{"formula": "Cu2HgHfS4", "sg": "I-42m", "xc": "PBE", "lowest zone-center optical phonon frequency (negative if imaginary) [1/cm]": 39.42}
{"formula": "Ca2FeTaO6", "sg": "P4/mmm", "xc": "WC", "remark": "doubtful: it includes the strain energy of another functional's geometry", "formation energy from the elements [eV per atom]": -2.58}
{"formula": "CoPdSi2", "sg": "P2_1", "case": "under biaxial strain of +1% in the (001) plane, other dimensions fixed", "xc": "PBE", "⟨d_NN⟩ [Å]": 2.407, "shortest Pd nearest-neighbour distance [Å]": 2.451, "longest center-to-vertex distance in the Pd coordination polyhedron [Å]": 2.901}
{"formula": "H-LaBO3", "case": "under uniaxial strain of -1% in the [001] direction", "observed": "unstrained LaBO3 (Pnma): static permittivity 12.5 (ceramic, microwave frequency)", "xc": "PBE", "low-frequency dielectric constant": 17.4}
{"formula": "Zn2SeTe", "sg": "P3m1", "case": "+3% biaxial strain in the (0001) plane", "xc": "PBE+U", "remark": "without LO-TO splitting", "highest optical phonon frequency at Γ [1/cm]": 195}
{"formula": "TiIr2Al", "sg": "P4/mmm", "xc": "MACE-MPA-0 (machine-learned potential)", "remark": "without LO-TO splitting", "highest optical phonon frequency at Γ [1/cm]": 293}
{"formula": "Al2SeS", "sg": "P6_3mc", "xc": "PET-OMat-S+D3(BJ) (machine-learned potential)", "remark": "without LO-TO splitting", "highest optical phonon frequency at Γ [1/cm]": 474}
{"formula": "CuBiOTe", "sg": "P4/nmm", "case": "-1% biaxial strain in the (001) plane", "xc": "PET-OMat-S (machine-learned potential)", "mean atomic volume [Å^3/atom]": 19.7}
{"formula": "Mo3S4Se2", "case": "sheet", "xc": "HSE06@PBE", "remark": "doubtful", "ionization energy [eV]": 5.53}
{"formula": "RbLiTa2O6", "sg": "R32", "xc": "MACE-MPA-0 (machine-learned potential)", "remark": "without LO-TO splitting", "highest optical phonon frequency at Γ [1/cm]": 892}
{"formula": "Rh", "sg": "Fm-3m", "case": "P = 9 GPa", "observed": "Rh (Fm-3m) at ambient pressure: volume 13.75 Å³/atom (diffraction)", "xc": "LAK", "mean atomic volume [Å^3/atom]": 14.0}
{"formula": "CdHg3Zn2O6", "sg": "P3m1", "case": "at 6 GPa", "xc": "BLYP", "calculated electronic band gap [eV]": 0.00}
{"formula": "NiWNb2Mo4", "sg": "P4/mmm", "xc": "PBE", "cell length a [Å]": 4.485, "lattice constant c [Å]": 6.305, "density [g/cc]": 10.63, "⟨d_NN⟩ [Å]": 2.737, "shortest W nearest-neighbour distance [Å]": 2.733, "longest center-to-vertex distance in the W coordination polyhedron [Å]": 2.733}
{"formula": "GeF2", "sg": "Pnma", "case": "-1.5% biaxial strain in the (001) plane", "xc": "revPBE+D3(BJ)", "average electron effective mass [mₑ]": 1.00}
{"formula": "Al3P2As", "sg": "P3m1", "case": "under biaxial strain of +2.4% in the (0001) plane", "xc": "PBE", "low-frequency dielectric constant": 11.1}
{"formula": "Al2PAs", "sg": "Pmn21", "xc": "GW (G0W0 from PBE)", "calculated lowest direct band-gap energy E_dir [eV]": 2.038}